Fe3Ni3Si2 [Pmmm] was studied in PBE, where its maximum distance from Fe to its first-shell neighbors equals 2.563 Å.
Within PET-OMat-S (machine-learned potential), PtAu7 [Fm-3m] is found to have a Hill shear modulus of 15.92 GPa, an isotropic Young's modulus in the Voigt–Reuss–Hill (VRH) scheme of 46.13 GPa, a C11 of 160.6 GPa, a C12 of 144.7 GPa, a C44 of 25.29 GPa and a Poisson's ratio νH in the Hill approximation of 0.449.
Ga2AsBi [P3m1] was studied in PBEsol, where its average volume per atom equals 27.1 Å³/atom.
Within MACE-MPA-0 (machine-learned potential), LiBSe2 [P3m1] (remark: without LO-TO splitting) is found to have a highest-frequency Γ mode without LO–TO splitting of 655 cm^-1.
Ni2B [I4/mcm] was studied in PBE, where its average volume per atom equals 8.8 Å³/atom. Experimentally, Ni2B (I4/mcm) has a volume of 8.82 Å³/atom (diffraction).
Sr2PbTiO6 [P4mm] was studied in WC (remark: doubtful: it includes the strain energy of another functional's geometry), where its formation energy from the elements equals -2.43 eV/atom.
Within PW91, hexagonal nickel(II) telluride (remark: without LO-TO splitting) is found to have a highest-frequency Γ mode without LO–TO splitting of 185 cm^-1.
Zn2As2O7 [C2/m] (+1.2% biaxial strain in the (010) plane) was studied in PBE, where its conduction-band effective mass equals 0.27 m₀.
Within r²SCAN, Ti2Ru3RhAl2 [P4/mmm] (-2% biaxial strain in the (001) plane) is found to have an average volume per atom of 13.6 Å³/atom.
Within PBEsol, HfMoN2 [P4/mmm] is found to have a frequency of the lowest Γ-point optical mode (negative values denote imaginary frequencies) of -116.7 cm^-1.
KCu4In6 [P-6m2] was studied in PET-OMAD-S (machine-learned potential), where its C44 equals 29.30 GPa, its Poisson's ratio νH in the Hill approximation equals 0.306, its longitudinal sound velocity vl (polycrystalline) equals 3.474 km s⁻¹, its polycrystalline shear wave velocity equals 1.835 km s⁻¹ and its Debye temperature (elastic) equals 224.2 K.
Within PBE+D3(BJ), Al2TeSe [R3m] is found to have a directionally averaged hole effective mass (harmonic mean) of 0.328 m₀.